Calculated properties

## W2MoSi6 in Fmmm, (010) surface, 11.8 Å film
DFT (r2SCAN) results
work function Φ: 4.61 eV

## Bi-Cu compound BiCu in No. 194, (11-20) surface, d_slab = 4.4 Å
DFT (PBE) results
work function Φ: 4.03 eV

## Ta-W-Mo compound TaWMo in No. 42, (100) surface, d_slab = 4.8 Å
DFT (PBEsol) results
work function Φ: 4.11 eV

## NbC (niobium carbide), (001) thin film, around 11 Å in thickness
DFT (PBE) results
work function Φ: 3.65 eV

## IrSi (iridium silicide) in No. 198, (001) surface, d_slab = 9.5 Å
DFT (PBEsol) results
work function Φ: 4.77 eV
measured: IrSi (Pnma): work function = 5.08 eV (photoemission in UHV)

## HfTiN2 (hafnium titanium nitride) in No. 59, (010) surface, d_slab = 6.6 Å
DFT (PBE) results
work function Φ: 2.45 eV

## ThSb2 (thorium antimonide), (100) thin film, around 9 Å in thickness
DFT (PBEsol) results
work function Φ: 4.84 eV

## antifluorite Mg2Sn (110) surface, d_slab = 7.1 Å
DFT (PBEsol) results
work function Φ: 4.16 eV

## Ca2CuO2Br2 in No. 139, two-dimensional crystal, 2L
RPBE results
work function Φ: 5.39 eV

## MoS2 (molybdenum sulfide), substitutional Fe impurity at the Mo site (Fe_Mo) in a sheet, 1 out of 12
DFT (PBEsol) results
work function Φ: 4.96 eV

## NiTe (nickel telluride), (10-10) thin film, ~14 Å thick, outermost Te replaced by Se
DFT (PBEsol) results
work function Φ: 5.07 eV

## PtGe2 in Pnnm, (010) surface, 12.4 Å film
DFT (LDA) results
work function Φ: 4.83 eV